DFT results

## SrNiSeO6 [P312], at 4 GPa
DFT (r2SCAN) results
cell volume per atom: 11.9 Å³ per atom

## Y2ZrN3 [P-3m1], at a pressure of 16 GPa
DFT-PBEsol results
cell volume per atom: 12.4 Å³ per atom

## HfZrTiTeS5 [P1]
HSE06+D3(BJ) results
cell volume per atom: 21.8 Å³ per atom

## BeZn3S4 [P-43m]
MS2 results
cell volume per atom: 18.2 Å³ per atom

## Zr2N2S [I4/mmm]
WC results
cell volume per atom: 20.4 Å³ per atom
measured: Zr2N2S (P-3m1): volume 14.43 Å³/atom (diffraction)

## LiAgGa2Te4 [I-4], uniaxial [110] strain of +2.4%
PET-OMat-S (machine-learned potential) results
cell volume per atom: 31.4 Å³ per atom

## In4N3As [P3m1], uniaxial [0001] strain of -2.4%
HISS results
cell volume per atom: 17.5 Å³ per atom

## Mn5Si [Cmmm], at a pressure of 6 GPa
PET-OMat-S (machine-learned potential) results
cell volume per atom: 10.7 Å³ per atom